{"compound": "As1 Ba2 O6 Sc1", "space_group": "Fm-3m, no. 225", "method": "vdW-DF2", "ΔHf [eV atom⁻¹]": -2.88}
{"compound": "Bi1 Cs2 P1 Sr2", "space_group": "P4mm, no. 99", "system": "+3% biaxial strain parallel to (100)", "method": "HSE06", "calculated smallest direct gap [eV]": 1.287}
{"compound": "Ag1 Cd1 Sn1", "space_group": "I4mm, no. 107", "method": "BEEF-vdW", "remark": "doubtful", "mean Fermi velocity ⟨vF⟩ [10⁵ m/s]": 10.63}
{"compound": "Se3 Ti1", "space_group": "P2_1/m, no. 11", "method": "r2SCAN+rVV10", "volume [A^3/atom]": 21.7}
{"compound": "La2 Mg1 O6 Zr1", "space_group": "R-3, no. 148", "system": "same cell size and shape as MgLa2TiO6", "method": "SOGGA", "minimum optical phonon frequency ω_min at the Γ point (imaginary modes negative) [1/cm]": -73.60}
{"compound": "MnTe", "space_group": "Cmc21", "method": "PBEsol", "cell length a [Å]": 4.378, "cell length b [Å]": 7.374, "lattice parameter c [Å]": 7.184, "theoretical density [g cm⁻³]": 5.228, "mean nearest-neighbour (NN) spacing [Å]": 2.654, "shortest Te–X distance (X in the first shell) [Å]": 2.654, "measured": "MnTe (hexagonal, P63/mmc): density = 6 g/cm³ (298 K)"}
{"compound": "rocksalt YSe", "method": "PBEsol", "volume [A^3/atom]": 23.0, "measured": "volume = 23.19 Å³/atom (diffraction)"}
{"compound": "SrAl2S4", "space_group": "I422", "method": "PBEsol+SOC", "minimum optical phonon frequency ω_min at the Γ point (imaginary modes negative) [1/cm]": 61.64}
{"compound": "TiHf2NbC4", "space_group": "Pmm2", "method": "PBEsol", "calculated E_gap [eV]": 0.00}
{"compound": "Li1 Rb1 Se1", "space_group": "P-6m2, no. 187", "method": "HSE06", "calculated smallest direct gap [eV]": 3.119}
{"compound": "As1 In4 N1 P1 Sb1", "space_group": "I-4, no. 82", "method": "PBEsol+D3(BJ)", "volume [A^3/atom]": 24.2}
{"compound": "Ni1 Ti2 V2 Zn1", "space_group": "I-4m2, no. 119", "method": "LDA", "remark": "doubtful: it includes the strain energy of another functional's geometry", "ΔHf [eV atom⁻¹]": -0.06}
{"compound": "Nb1 Ti1 Zn2", "space_group": "P4/mmm, no. 123", "system": "uniaxial [100] strain of +2%", "method": "HSE12", "electronic density of states near the Fermi level (within about 0.2 eV) [states/eV per atom]": 0.421, "mean Fermi velocity ⟨vF⟩ [10⁵ m/s]": 5.738, "energy difference ΔE with respect to the unstrained lattice [meV per atom]": 2.894, "uniaxial stress (tension positive) [GPa]": 3.069}
{"compound": "LaNbO4", "space_group": "I41/a", "method": "LDA", "remark": "doubtful: it includes the strain energy of another functional's geometry", "ΔHf [eV atom⁻¹]": -3.53}
{"compound": "Ag1 Al1 Te2", "space_group": "Pmn2_1, no. 31", "system": "+0.8% biaxial strain parallel to (100)", "method": "HSE06", "calculated E_gap [eV]": 0.63, "measured": "unstrained Ag1 Al1 Te2 (I-42d): band gap = 2.35 eV"}
{"compound": "ordered Sr0.25Ca0.75S", "space_group": "P4/mmm, no. 123", "method": "mBEEF", "volume [A^3/atom]": 24.9}
{"compound": "HfRh2Zn", "space_group": "Pmmm", "method": "HSE06", "ΔHf [eV atom⁻¹]": -0.99}
{"compound": "SnSi5", "space_group": "I-4m2", "method": "TASK", "calculated E_gap [eV]": 0.70}
{"compound": "Mg1 S3 Zn2", "space_group": "P-3m1, no. 164", "method": "r2SCAN", "ΔHf [eV atom⁻¹]": -1.00}
{"compound": "Ag1 Ba1 Br2 I1", "space_group": "C2/m, no. 12", "method": "PBEsol", "volume [A^3/atom]": 34.8}
{"compound": "spinel Zn2SnO4", "space_group": "Fd-3m", "method": "PBEsol", "remark": "without LO-TO splitting", "highest optical phonon frequency at Γ [1/cm]": 670, "measured": "highest zone-centre phonon = 667 cm⁻¹ (inverse spinel, ceramic, 300 K, Raman spectroscopy)"}
{"compound": "Co2 Fe1 Ge4 Mn1 Sc2", "space_group": "C222, no. 21", "method": "rMS-RPBEl", "remark": "not the ground state", "electronic density of states near the Fermi level (within about 0.2 eV) [states/eV per atom]": 0.569, "spin polarisation in the vicinity of the Fermi level [%]": 9.01, "largest atomic spin magnetic moment [μB]": 3.039}
{"compound": "alpha-N", "space_group": "Pa-3, no. 205", "system": "at 4.5 GPa", "method": "HSE06+D3", "remark": "doubtful: two programs disagree under rVV10", "minimum optical phonon frequency ω_min at the Γ point (imaginary modes negative) [1/cm]": 20.54}
{"compound": "Mo7 Ti1", "space_group": "P4/mmm, no. 123", "system": "-3% biaxial strain parallel to (001)", "method": "PET-OMat-S (machine-learned potential)", "remark": "without LO-TO splitting", "highest optical phonon frequency at Γ [1/cm]": 307}